Calculated properties

Formula  Space group  System  Theory  Remark  Result  experimental value
NiSi2  Fm-3m  Bi substituting for Si, 12.5% Bi  DFT-PBE  -  unit-cell edge length a 5.660 Å; average nearest-neighbor distance at the 4-coordinate dopant site 2.603 Å; per-atom volume change ΔV/V0 12.00 %  -
Ge5C3  P-43m, cubic  -  SCAN  -  mixing enthalpy (reference states: C and Ge, both in space group Fd-3m) 608.5 meV per atom  -
SiSbAsO7  P63, hexagonal  -  DFT-PBE  -  electron effective mass 0.50 m₀  -
Mg2ZnO3  C2/m, monoclinic  Au-for-Mg substitution (AuMg) (site 1 of 2), 1 out of 12  DFT-PBEsol  -  unit-cell edge length a 9.967 Å; b 2.988 Å; unit-cell edge length c 8.746 Å; average nearest-neighbor distance at the 6-coordinate dopant site 2.279 Å; per-atom volume change ΔV/V0 2.941 %  -
HfZrGeSiO8  I-4  -  DFT-PBE  doubtful  direction-averaged hole mass mh (harmonic mean) 1.508 m₀  -
cinnabar HgTe  P3121  (10-10) surface, 14.3 Å film  HSE06@PBE  -  computed Eg (direct) 0.824 eV  bulk HgTe (F-43m): band gap 0 eV (a semimetal, at an unstated temperature)
SnSi5  C2/m, monoclinic  -  DFT (LDA)  -  unit-cell edge length a 13.11 Å; b 3.947 Å; unit-cell edge length c 11.19 Å; β angle of the conventional unit cell 115.3 degrees  -
PbGeS3  P21/c, monoclinic  sheet, 2-layer  rev-vdW-DF2  -  mean NN distance 2.338 Å; z_max − z_min of the atomic positions 14.26 Å; avg. interlayer spacing 7.002 Å  -